First-principles data

At the DD-r²SCANH level, Cd3 In3 P3 S1 Se2 [Cm] (at 0.5 GPa) shows a calculated minimum direct band gap of 1.721 eV. According to HSE06, S1 Te1 Zn2 [P3m1] ((11-20) biaxial strain, ε_∥ = +2.4%, ε_⊥ = 0) has a calculated minimum direct band gap of 0.947 eV, a strain energy E_s of 11.37 meV/atom and a half-trace of the in-plane stress tensor (compression negative) of 2.961 GPa. At the HSE06 level, Ag2SCl6 [C2/m] shows a calculated minimum direct band gap of 3.000 eV. At the MN12-SX level, layered LiNbO2 (uniaxial strain ε = +3% along [11-20]) shows a calculated minimum direct band gap of 2.200 eV. At the SCAN0 level, Cs1 H1 S1 [I4/m] shows a calculated minimum direct band gap of 5.530 eV. At the PBE0 level, TeAsBr [P3m1] shows a calculated minimum direct band gap of 2.307 eV. At the BLYP+D3(BJ) level, Al1 Ga1 N1 P1 [Pmc2_1] (at 6 GPa) shows a calculated minimum direct band gap of 0.525 eV. At the HSE06 level, Mg1 S2 Te4 Zn5 [P3m1] shows a calculated minimum direct band gap of 1.419 eV and a harmonic average of the effective mass of holes over crystal directions of 0.348 m_e. According to HSE06, I1 Li1 O3 [P6_3] (biaxially strained by -0.8% in the (0001) plane) has a calculated minimum direct band gap of 5.131 eV. At the GW (G0W0 from r²SCAN) level, Mg3ZnO4 [Pm-3m] (-4.5% uniaxial strain along [111], other dimensions held) shows a calculated minimum direct band gap of 6.235 eV. At the mTASK level, As2 Na2 Th1 [P-3m1] (biaxially strained by -1.2% in the (11-20) plane) shows a calculated minimum direct band gap of 2.570 eV. At the GW (G0W0 from HSE06) level, CsCdAs [P4/nmm] shows a calculated minimum direct band gap of 1.060 eV. At the rVV10 level, AsTe2 [C2/m] (remark: doubtful: the gap is so narrow that the bands may be crossed or inverted) shows a calculated minimum direct band gap of 0.040 eV. At the rSCAN level, Li1 Na2 S4 Ta1 [P-42m] (uniaxial strain ε = +2% along [100]) shows a calculated minimum direct band gap of 3.618 eV. According to PBEsol, K1 P1 Zn1 [P6_3/mmc] has a calculated minimum direct band gap of 0.919 eV. According to HSE06, ZnSnF6 [R-3] has a calculated minimum direct band gap of 6.345 eV. According to HSE06, Ag2 Se1 [Cmcm] has a calculated minimum direct band gap of 1.453 eV. In the lab, Ag2 Se1 (P212121) shows a band gap of 0.07 eV (approximate). At the HSE06+D3 level, Al1 S1 [P6_3/mmc] shows a calculated minimum direct band gap of 3.260 eV. At the SOGGA level, Bi1 In2 N6 Sc3 [P3m1] shows a calculated minimum direct band gap of 1.416 eV. According to HSE06, As1 In4 P2 Sb1 [P-42m] has a calculated minimum direct band gap of 0.506 eV. According to PBEsol, Zr2Pt2SnSi [R3m] has a calculated minimum direct band gap of 1.380 eV. At the MS2 level, Hg1 Mg1 O3 Zn1 [P2/m] (uniaxial strain ε = -1% along [001]) shows a calculated minimum direct band gap of 1.022 eV. According to HISS, TiO2-II [Pbcn] (+3.6% shear strain between [001] and [100]) has a calculated minimum direct band gap of 5.003 eV. In the lab, unstrained TiO2 (anatase, I41/amd) shows a smallest direct gap of 3.98 eV (experiment quoted from earlier work). According to evGW@r²SCAN, Ge2 Pb1 S6 [Fdd2] (remark: doubtful: the result may owe much to the strain of another method's geometry) has a calculated minimum direct band gap of 1.508 eV. At the r2SCAN level, Ag2 Au1 F6 Na3 [C2/m] (biaxially strained by -1.6% in the (001) plane) shows a calculated minimum direct band gap of 2.348 eV. According to HSE06, Au1 Cs1 Se2 Zn1 [Cmme] ([001]–[100] shear strain: +2.25%) has a calculated minimum direct band gap of 2.813 eV. According to GW (G0W0 from HSE06), LiHgBiF6 [P3] has a calculated minimum direct band gap of 6.878 eV. According to SCAN+rVV10, Ge1 Se2 [C222] has a calculated minimum direct band gap of 0.459 eV. As measured, Ge1 Se2 (P21/c) has a band gap of 2.5 eV (crystalline). According to HSE06, Au1 Sb1 Sr2 [Amm2] (remark: doubtful) has a calculated minimum direct band gap of 0.359 eV. According to HSE06, BaS3 [P-421m] (+1.5% biaxial strain in the (001) plane) has a calculated minimum direct band gap of 2.489 eV, a strain energy E_s of 2.595 meV/atom and a half-trace of the in-plane stress tensor (compression negative) of 1.173 GPa. Experiment gives BaS3 (P-421m) an optical gap of 2.6 eV (give or take 0.1, at room temperature, from a Tauc plot of transmittance, on a polycrystalline film). According to DD-PBE0, Hf1 S3 [P2_1/m] (uniaxial strain ε = -1.5% along [010]) has a calculated minimum direct band gap of 1.840 eV. In experiments on Hf1 S3 (monoclinic ZrSe3-type, P21/m), the smallest direct gap is 2.3 eV (nanostructure, UV-vis-NIR absorption). According to evGW@r²SCAN, S3 Se3 Sn1 W2 [Cm] has a calculated minimum direct band gap of 0.862 eV.